First-principles data

PBEsol gives wolframite-type ferrous tungstate (+0.75% [100]/[010] shear strain) a density of states within about 0.4 eV of the Fermi energy of 0.466 states/eV per atom, a DOS spin polarization near E$_{F}$ of -99.57 %, a maximum site-projected spin moment of 3.542 Bohr magnetons, an energy relative to the unstrained structure of 0.093 meV per atom and a shear component of the stress tensor of 0.377 GPa. As measured, FeWO4 (P2/c) has an ordered moment of 4.75 μB (for Fe, at 30 K, by neutron diffraction, on a powder). PBEsol gives ordered Ta$_{0.5}$Nb$_{0.5}$C (P$\bar{6}$) (biaxially strained by +0.8% in the (0001) plane) (remark: doubtful: the cells may differ in a second way, such as a distortion that only some of them made, so their differences needn't come from the stated change) a density of states within about 0.4 eV of the Fermi energy of 0.580 states/eV per atom, an energy relative to the unstrained structure of 2.604 meV per atom and an average of the two in-plane principal stresses (tension taken as positive) of 3.219 GPa. PBE gives MnPtTe2 (P-3m1) (-1.5% uniaxial strain along [11-20]) a density of states within about 0.4 eV of the Fermi energy of 0.655 states/eV per atom, a maximum site-projected spin moment of 3.628 Bohr magnetons, an energy relative to the unstrained structure of -0.479 meV per atom and a uniaxial stress (tension positive) of 0.255 GPa. rev-vdW-DF2 predicts that ScB$_{2}$P$_{3}$ (Cmcm) has a density of states within about 0.4 eV of the Fermi energy of 0.267 states/eV per atom. LDA gives Ag$_{6}$TeSe$_{5}$ (P3m1) (under uniaxial strain of +1.5% in the [0001] direction, other dimensions fixed) a density of states within about 0.4 eV of the Fermi energy of 0.339 states/eV per atom. rev-vdW-DF2 predicts that NiPtTi$_{2}$Si$_{2}$ (Pmn2$_{1}$) (biaxially strained by -0.75% in the (010) plane) has a density of states within about 0.4 eV of the Fermi energy of 0.463 states/eV per atom. PBEsol gives NiCoMn$_{2}$ (Pmmm) (biaxially strained by +2.25% in the (100) plane) a density of states within about 0.4 eV of the Fermi energy of 1.296 states/eV per atom, a DOS spin polarization near E$_{F}$ of -21.39 % and a maximum site-projected spin moment of 2.733 Bohr magnetons. LDA gives NbWCr2N2 (P4/nmm) a density of states within about 0.4 eV of the Fermi energy of 0.440 states/eV per atom. r2SCAN predicts that WRu (P4/mmm) has a density of states within about 0.4 eV of the Fermi energy of 0.874 states/eV per atom and a relative energy vs. R$\bar{3}$m ordering of -98.93 meV per atom. PBE gives Sn$_{4}$Cu$_{3}$Au$_{4}$Pd (C2/m) (ε_[010] = +0.8%, uniaxial) a density of states within about 0.4 eV of the Fermi energy of 0.351 states/eV per atom, an energy relative to the unstrained structure of 0.373 meV per atom and a uniaxial stress (tension positive) of 0.803 GPa. PBE predicts that NbTi3O8 (C222) (+1% biaxial strain in the (001) plane, other dimensions held) (remark: doubtful) has a density of states within about 0.4 eV of the Fermi energy of 0.356 states/eV per atom and a DOS spin polarization near E$_{F}$ of 26.71 %. PBEsol predicts that Ir$_{3}$TiO$_{8}$ (Cmmm) (under uniaxial strain of +2% in the [001] direction, other dimensions fixed) has a density of states within about 0.4 eV of the Fermi energy of 0.416 states/eV per atom and a uniaxial stress (tension positive) of 10.35 GPa.